{"formula": "C6H18SSi2", "sg": "C2/c", "case": "at 8 GPa", "measured": "C6H18SSi2 (C2/c) at ambient pressure: volume 10.43 Å³/atom (100 K, diffraction)", "xc": "rVV10", "V/N [Å3/atom]": 7.2}
{"formula": "Cu2Sb-type MnAlGe", "sg": "P4/nmm", "measured": "volume 15.15 Å³/atom (diffraction)", "xc": "HSE", "remark": "doubtful", "V/N [Å3/atom]": 16.5}
{"formula": "stannite Ag2ZnGeSe4", "xc": "PET-OMAD-S (machine-learned potential)", "V/N [Å3/atom]": 24.2}
{"formula": "PdNb2Se6", "sg": "C2/m", "xc": "rev-vdW-DF2", "V/N [Å3/atom]": 21.6}
{"formula": "pentavanadium octasulfide", "sg": "C2/m", "xc": "r²SCAN", "V/N [Å3/atom]": 17.5}
{"formula": "Ti4CuNi", "sg": "P4/mmm", "case": "at 4 GPa", "xc": "HSE", "V/N [Å3/atom]": 14.5}
{"formula": "Li2BeSn", "sg": "F-43m", "xc": "MS0", "V/N [Å3/atom]": 14.5}
{"formula": "VCoGe2", "sg": "P4/nmm", "xc": "LDA", "V/N [Å3/atom]": 13.0}
{"formula": "TlAlW2O8", "sg": "P-3m1", "xc": "AM05", "V/N [Å3/atom]": 17.0}
{"formula": "MgZnSeTe", "sg": "Pmm2", "xc": "GGA-PBEsol", "V/N [Å3/atom]": 27.2}
{"formula": "BaTiO3", "sg": "P21/m", "measured": "BaTiO3 (R3m): volume 12.84 Å³/atom (diffraction)", "xc": "HSE", "V/N [Å3/atom]": 19.2}
{"formula": "Cd5BeS3Te3", "sg": "Cm", "case": "ε_biax = -1.2% in the (001) plane", "xc": "r²SCAN", "V/N [Å3/atom]": 27.4}